trigonal MgCd$_2$S$_3$ [P$\bar{3}$m1, trigonal], +3% biaxial strain in the (0001) plane
functional: HSE06
theoretical VBM–CBM gap: 1.81 eV

Sn4S6TeSe [P3m1]
functional: DD-r2SCANH
theoretical VBM–CBM gap: 1.63 eV

In2GaAlP4 [Cm]
functional: HSE06
theoretical VBM–CBM gap: 2.06 eV
expt.: Al0.25Ga0.25In0.5P (alloy, F-43m): band gap 2.25 eV (disordered alloy, at direct-indirect crossover composition)

orthorhombic Ga$_3$AlP$_2$As$_2$ [Fmm2, orthorhombic], +1.8% shear strain between [010] and [001]
functional: LDA
theoretical VBM–CBM gap: 1.07 eV

Rb3AlH6 [Fm-3m]
functional: HSE06
theoretical VBM–CBM gap: 3.77 eV

tetragonal CaScGa [P4/nmm, tetragonal]
functional: LDA (VWN)
theoretical VBM–CBM gap: 0.00 eV

rutile TiO2 [P42/mnm]
functional: TASK
theoretical VBM–CBM gap: 2.61 eV
expt.: band gap 3.0 eV (rutile, direct)

cubic Cu$_2$In [Fd$\bar{3}$m, cubic]
functional: HSE06
theoretical VBM–CBM gap: 0.00 eV

Hf2AlC [C2/m]
functional: HSE06
theoretical VBM–CBM gap: 0.00 eV

orthorhombic In$_3$AlAs$_2$Sb$_2$ [Cmm2, orthorhombic], +1% uniaxial strain along [010]
functional: PBEsol
theoretical VBM–CBM gap: 0.00 eV

tetragonal KCoO$_2$ [P4/nmm, tetragonal], +2% biaxial strain in the (001) plane, other dimensions held
functional: B3LYP
remark: not the ground state
theoretical VBM–CBM gap: 2.87 eV

orthorhombic TaNbPt [Fmmm, orthorhombic]
functional: LDA
theoretical VBM–CBM gap: 0.00 eV

rutile germanium oxide [P4$_2$/mnm, tetragonal], +3% shear strain between [001] and [110]
functional: vdW-DF-C09
theoretical VBM–CBM gap: 0.83 eV
expt.: unstrained GeO2 (rutile, P42/mnm): band gap 4.68 eV

orthorhombic ordered InP$_{0.8}$Sb$_{0.2}$ [Imm2, orthorhombic], -3.6% biaxial strain in the (100) plane, other dimensions held
functional: HSE06
theoretical VBM–CBM gap: 1.18 eV

tetragonal LuPd$_2$Ag [P4/mmm, tetragonal]
functional: HISS
theoretical VBM–CBM gap: 0.00 eV

SrPb2O2I2 [C2/m], +2% biaxial strain in the (001) plane
functional: DD-r2SCANH+SOC
theoretical VBM–CBM gap: 3.80 eV

tetragonal ZrAl$_2$Ge [I4/mmm, tetragonal]
functional: r2SCAN+rVV10
theoretical VBM–CBM gap: 0.00 eV

Rh2ZnGa [P4/mmm]
functional: LDA
theoretical VBM–CBM gap: 0.00 eV

cubic Ba$_2$ZrTiO$_6$ [Fm$\bar{3}$m, cubic]
functional: HSE06
theoretical VBM–CBM gap: 3.87 eV
expt.: Ba2ZrTiO6 (alloy, Pm-3m): band gap 3.3 eV (diffuse reflectance)

Ta4ZrNbW2Co4 [Amm2], +0.75% biaxial strain in the (001) plane
functional: PBEsol
theoretical VBM–CBM gap: 0.00 eV

HfTaNiSi3 [Amm2]
functional: HSE12s
theoretical VBM–CBM gap: 0.00 eV

monoclinic LuWO$_4$ [P2/c, monoclinic], at 20 GPa
functional: HSE06
remark: doubtful: the run may have ended in a false, metastable or unconverged electronic or spin state
theoretical VBM–CBM gap: 0.00 eV

monoclinic Cd$_3$Zn$_2$Se$_3$STe [Cm, monoclinic]
functional: PBEsol
theoretical VBM–CBM gap: 0.35 eV

Cd2Zn2S3Se [Cmm2], +1.2% uniaxial strain along [010]
functional: LDA
theoretical VBM–CBM gap: 1.01 eV